Simulation summary

Formula & Symmetry & System & Theory & Remark & Result & measured \\
\hline
In₅GaSbPAs₄ & Pm & - & MACE-MPA-0 (machine-learned potential) & - & shear modulus (Hill average) 21.11 GPa; Young's modulus (Hill average) 55.54 GPa; highest zone-centre vibration of the computed cell 296.5 cm⁻¹; energy of mixing from In5GaP2As4 and In5GaSb2As4 in the Pm structure 16.20 meV/atom; Poisson's ratio (Hill average) 0.316; Vickers hardness (empirical estimate) 3.187 GPa & - \\
Ga₃Te₂Se & Cm & two-dimensional crystal, 1 layer thick & PBE+D3(BJ) & - & mean distance to the nearest neighbour 2.525 Å; height between the outermost atoms 5.353 Å; lattice constant a 3.998 Å; lattice constant b 23.08 Å & - \\
Ti7C3N4 & R3m & - & MACE-MPA-0 (machine-learned potential) & - & shear modulus (Hill average) 192.8 GPa; Young's modulus (Hill average) 468.6 GPa; elastic constant C11 524.0 GPa; elastic constant C12 140.7 GPa; elastic constant C13 158.8 GPa; elastic constant C33 503.2 GPa & - \\
SnSTe & P3m1 & chlorine at the sulfur position (Cl(S)) (site 1 of 2), substituted fraction x = 1/8 & rev-vdW-DF2 & - & density of states within about 0.4 eV of the Fermi level 0.490 states/eV per atom & - \\
L11 PtCu & R-3m & neutral Cu vacancy, 32-atom cell, Cu-rich & PBE & - & formation energy 1.10 eV & - \\
ε-Cu3Sn & Pmmn & (100) surface, 6.4 Å film & PBEsol & - & work function 4.66 eV & - \\
TiS₂ & P-3m1 & - & LDA & - & density of states within about 0.2 eV of the Fermi level 0.206 states/eV per atom; mean Fermi velocity 3.570 10⁵ m/s & - \\
ordered Sc₀.₅In₀.₅N & C2/m & (010) surface, film 8.2 angstroms in thickness & PBE & - & mean distance to the nearest neighbour 2.186 Å; distance between the film's outermost nuclei 6.585 Å; shortest distance between two atoms 2.039 Å & - \\
quaternary Heusler MnCoNiSn & - & neutral tin-on-cobalt antisite (Sn(Co)), 32-atom host supercell & r2SCAN & - & density of states within about 0.4 eV of the Fermi level 0.394 states/eV per atom; spin polarisation near the Fermi level -22.85 %; net spin moment of the cell 44.5 μB; largest spin moment on one atom 3.690 μB & - \\
MoSTe & R3m & - & LDA & - & volume 20.0 Å³/atom & - \\
HfNbSe₄ & - & two-dimensional crystal & PBE & doubtful & density of states within about 0.4 eV of the Fermi level 0.446 states/eV per atom & - \\
AlNbO4 & Pnc2 & (010) surface, 6.9 Å film & HSEsol & - & ionization potential 8.70 eV & - \\
TaMoCN & P3m1 & antimony at the tantalum position (Sb(Ta)) (site 3 of 3), x_Sb = 11.1% & SCAN & - & density of states within about 0.4 eV of the Fermi level 0.334 states/eV per atom & - \\
Sc₈InGaAl₂N₁₂ & P-1 & neutral scandium vacancy (V(Sc)) (site 1 of 4), 24-atom host supercell & r2SCAN & doubtful: the moment doesn't fit the electron count, so bands are partly filled on this k-mesh & net spin moment of the cell 2.742 μB; largest spin moment on one atom 0.525 μB & - \\
ordered In₀.₂₅Al₀.₇₅As & Cm & (010) surface, film 8.2 angstroms in thickness & HSE06@PBE & - & electron affinity 3.85 eV & - \\
MgZn₂S₃ & P3m1 & neutral sulfur vacancy (V(S)) (next to 4 Zn), 24-atom host supercell & HSEsol & - & computed widest gap near the Fermi level 2.244 eV; computed gap between filled and empty levels 2.244 eV & - \\
Li₂Ga & Cmcm & - & PBEsol+D3(BJ) & - & volume 14.2 Å³/atom & volume 15.83 Å³/atom (diffraction) \\
InTe & P6₃/mmc & two-dimensional crystal, 1 layer thick & HSE06@PBE & - & computed band gap 2.18 eV & InTe (P63/mmc): band gap 1.8 eV (film, 2 layers, scanning tunnelling spectroscopy) \\
InGa₅Te₆ & Cm & - & LDA & - & computed band gap 0.25 eV & - \\
α-PbO2-type TiO₂ & - & (001) surface, film 9.9 angstroms in thickness & PBE & - & electron affinity 4.47 eV & TiO2 (phase not stated): electron affinity 4.2 eV (approximate, solar cell photoanode) \\
ordered WSe₁.₂₅Te₀.₇₅ & P3m1 & iodine at the selenium position (I(Se)) (site 3 of 5), x_I = 20% & r2SCAN & doubtful & net spin moment of the cell 0.161 μB; largest spin moment on one atom 0.103 μB & - \\
SnGe3 & P-3m1 & Sb substituting for Ge (site 2 of 3), 1 in 24 & r2SCAN & doubtful & substitution energy 0.48 eV & - \\
ScAlN2 & P-3m1 & Ti substituting for Sc (site 1 of 2), 1 in 12 & r2SCAN & doubtful & net spin moment of the cell 0.279 μB; largest spin moment on one atom 0.069 μB & - \\
LaSb & - & (001) surface slab, approximately 13 Å thick, with Sc on the outermost La sites & HSE06 & - & computed band gap 0.00 eV & - \\
Y₂Sc₃AlN₆ & Cm & neutral nitrogen vacancy (V(N)) (next to 1 Al), 36-atom supercell, referenced to the pure elements & PBE & doubtful: it includes the strain energy of another functional's geometry & formation energy 3.51 eV & - \\
ordered Ge₀.₂Si₀.₈ & Cm & tin at the germanium position (Sn(Ge)) (site 2 of 2), substituted fraction x = 1/6 & r2SCAN & - & lattice constant a 6.749 Å; lattice constant b 3.897 Å; lattice constant c 16.07 Å; mean distance from the doped site to its 4 nearest neighbours 2.534 Å; change in volume per atom 1.663 % & - \\
CdS & - & (11-20) surface slab, approximately 8 Å thick, with Se on the outermost S sites & PBE & - & computed band gap 1.78 eV & - \\
ordered ZnSe₀.₇₅Te₀.₂₅ & Amm2 & - & r²SCAN+D3(BJ) & - & shear modulus (Hill average) 29.40 GPa; Young's modulus (Hill average) 76.46 GPa; Poisson's ratio (Hill average) 0.300; longitudinal speed of sound in a polycrystal 4.320 km/s; transverse speed of sound in a polycrystal 2.308 km/s; elastic Debye temperature 267.8 K & - \\
MgWO₄ & I4₁/amd & (110) surface, film 9.5 angstroms in thickness & PBE0@PBE & - & computed smallest direct gap 6.357 eV & bulk MgWO4 (P2/c): band gap 4.95 eV (77 K, excitation threshold of thermally stimulated luminescence) \\
Au₃AgCu₂Sn₂ & Pm & - & TPSS & - & computed band gap 0.00 eV & - \\
NbSiAs & P4/nmm & vanadium at the niobium position, substituted fraction x = 1/8 & r²SCAN+rVV10 & - & density of states within about 0.4 eV of the Fermi level 0.231 states/eV per atom & - \\
Hf₃Sb & P6₃/mmc & (0001) surface, film 10.3 angstroms in thickness & PBE & - & mean distance to the nearest neighbour 3.019 Å; distance between the film's outermost nuclei 8.220 Å; shortest distance between two atoms 2.984 Å & - \\